Calculated properties

Formula; Symmetry; System; Method; Remark; Result; experimental value
La2RhSn4(1 1 0) surface; Amm2, orthorhombic; 6.5-Å-thick slab; PBEsol; -; density of states N(E) averaged over approximately EF ± 0.2 eV 0.483 states/eV per atom; -
MgTi2Pd4Zn; R-3m, rhombohedral; -; PBEsol; -; density of states N(E) averaged over approximately EF ± 0.4 eV 0.830 states/eV per atom; -
In3GaP2As2; Fmm2, orthorhombic; neutral missing P atom, calculated in a cell of 32 atoms; r²SCAN; -; "average outward relaxation of the first-neighbor shell around the defect -0.144 Å; largest displacement of a host atom 0.588 Å"; -
Ge4SeTeS2; Pm; -; HLE16; -; optical transition energy (median) 1.838 eV; -
BaTiO3 (barium metatitanate); C2221, orthorhombic; Y dopant on a Ba site (site 1 of 2), 1 out of 6; AM05; doubtful; "net spin magnetization integrated over the cell 0.002 Bohr magnetons; max. atomic spin moment ms 0.001 Bohr magnetons"; -
Ag3BiTe4; C2/m, monoclinic; neutral missing Te atom (next to 4 Ag and 2 Bi), calculated in a cell of 24 atoms; r²SCAN; -; "average outward relaxation of the first-neighbor shell around the defect 0.045 Å; largest displacement of a host atom 0.259 Å"; -
CaOCl; C2/m, monoclinic; isolated sheet, number of layers: 3; r²SCAN+D3(BJ); -; calculated direct band gap 3.741 eV; -
InAlPSb(11-20) surface; P3m1, trigonal; 4.2-Å-thick slab; vdW-DF2; -; calculated direct band gap 1.903 eV; -
Al2BAs3(1 0 0) surface; I-4m2, tetragonal; 7.5-Å-thick slab; PBEsol; -; surface energy per unit area 0.77 J/m^2; -
Ba2Zn4SiGe3O14; Pm, monoclinic; -; MACE-MPA-0 (machine-learned potential); -; average volume per atom 15.5 Å³ per atom; -
Sr4BiSbBr2; P21/m, monoclinic; -; PBEsol; -; E_f -1.47 eV per atom; -
VMoC(11-20) surface; P3m1, trigonal; 5.9-Å-thick slab; r²SCAN; -; "mean nearest-neighbour (NN) spacing 1.995 Å; z_max − z_min of the slab's atomic positions 4.609 Å; shortest interatomic distance 1.935 Å"; -
Co2Pd2Ni3(1 0 0) surface; Imm2, orthorhombic; 5.1-Å-thick slab; r²SCAN; -; magnetization M 1.05 μ_B/atom; -
Ti3C2N(0 1 0) surface; Immm, orthorhombic; 10.6-Å-thick slab; r²SCAN-L; doubtful: it includes the strain energy of another functional's geometry; surface energy per unit area 1.56 J/m^2; -
MnPt4CoNi3; Imm2, orthorhombic; -; PBEsol; -; average volume per atom 12.9 Å³ per atom; -
MnGe (manganese monogermanide); P6/mmm, hexagonal; (10-10) surface, 15.9-Å-thick slab; HSE06; -; calculated band-gap energy 0.00 eV; bulk MnGe (P213): band gap = 0 eV (a metal, no gap)
La6C2N(0 1 0) surface; C2/m, monoclinic; 7.3-Å-thick slab; vdW-DF-C09; -; work function φ 1.59 eV; -
Ir3Cu; C2/m, monoclinic; neutral C interstitial, calculated in a cell of 36 atoms; r²SCAN; -; density of states N(E) averaged over approximately EF ± 0.4 eV 0.799 states/eV per atom; -
CoSb2-type iridium dinitride(0 1 0) surface; -; 9.8-Å-thick slab; r²SCAN; -; surface energy per unit area 2.52 J/m^2; -
Be3CdZn3S7; R3m, rhombohedral; neutral Li interstitial, calculated in a cell of 42 atoms; PBEsol+D3(BJ); doubtful; "net spin magnetization integrated over the cell 0.000 Bohr magnetons; max. atomic spin moment ms 0.000 Bohr magnetons"; -
MgAg6Al; P4/mmm, tetragonal; Hg dopant on an Al site, 1 out of 4; HSE06; -; substitutional energy 0.20 eV; -
Pd6CuBi; P4/mmm, tetragonal; Sb dopant on a Bi site, 1 out of 4; r²SCAN; -; substitutional energy -0.60 eV; -
Pb2CdS3(0 0 1) surface; Immm, orthorhombic; 12.1-Å-thick slab; HSEsol; -; IP 4.93 eV; -
Ba2InGaBi2; Pm, monoclinic; -; r²SCAN; -; average electron effective mass 0.41 m_e; -
PdAu6In2; C2/m, monoclinic; -; LDA; -; density of states N(E) averaged over approximately EF ± 0.2 eV 0.288 states/eV per atom; -
Sc2AsTe; P63/mmc; -; BEEF-vdW; -; density of states N(E) averaged over approximately EF ± 0.4 eV 0.487 states/eV per atom; -
MgLa12Al3; P4/mmm, tetragonal; neutral antisite Mg on the La sublattice (site 1 of 5), calculated in a cell of 32 atoms; PBEsol; -; density of states N(E) averaged over approximately EF ± 0.4 eV 1.176 states/eV per atom; -
MoNi4; I4/m; -; MACE-MPA-0 (machine-learned potential); -; "Voigt–Reuss–Hill shear modulus 91.00 GPa; E_VRH 240.1 GPa; elastic constant C11 311.0 GPa; elastic constant C12 155.6 GPa; elastic constant C13 188.8 GPa; elastic constant C33 304.1 GPa"; Ni0.8Mo0.2 (alloy, Fm-3m): Young's modulus = 189 GPa (film, electrodeposited, 29 wt% Mo, about 6 nm grains, nanoindentation)
D022 VNi3; I4/mmm; -; SevenNet-l3i5 (machine-learned potential); -; average volume per atom 11.1 Å³ per atom; volume = 11.31 Å³/atom (diffraction)
Ba2Zn2AsSbF2; P4mm, tetragonal; neutral missing Sb atom, calculated in a cell of 32 atoms; HSE06; -; "calculated largest Eg near the Fermi energy 0.791 eV; calculated HOMO-LUMO energy gap ΔEHL 0.000 eV"; -
La4YGa5; P4/mmm, tetragonal; -; PBEsol; -; average volume per atom 24.8 Å³ per atom; -
Ge2PtS2Te2; -; sheet; r²SCAN; -; "lattice parameter a 3.702 Å; unit-cell parameter b 11.48 Å; vertical height h between the lowest and highest atoms 5.985 Å"; -